## Al3BSb2As2 (Pmm2)
DFT (PBEsol) results
K0: 70 GPa

## KLaHfO4 (P4/nmm)
DFT (r2SCAN) results
K0: 97 GPa

## ZnSe (P63mc), on the lattice of ZnS
DFT (PBE) results
K0: 110 GPa
lab value: unstrained ZnSe (F-43m): bulk modulus = 62.4 GPa

## platinum diarsenide (Pa-3)
DFT (r2SCAN) results
K0: 154 GPa
lab value: bulk modulus = 224 GPa (cubic pyrite, powder, synchrotron X-ray diffraction in diamond anvil cell)

## SrRu2ZrO6 (Fm-3m)
SevenNet-0 (machine-learned potential) results
K0: 202 GPa

## ordered Sn0.5Ge0.25Si0.25O2 (I-4)
SevenNet-0 (machine-learned potential) results
K0: 180 GPa

## Ga2PSb (P-4m2), on the lattice of In2PSb
DFT (PBE) results
K0: 16 GPa

## YInGa2O6 (P-3m1)
SevenNet-l3i5+D3(BJ) (machine-learned potential) results
K0: 166 GPa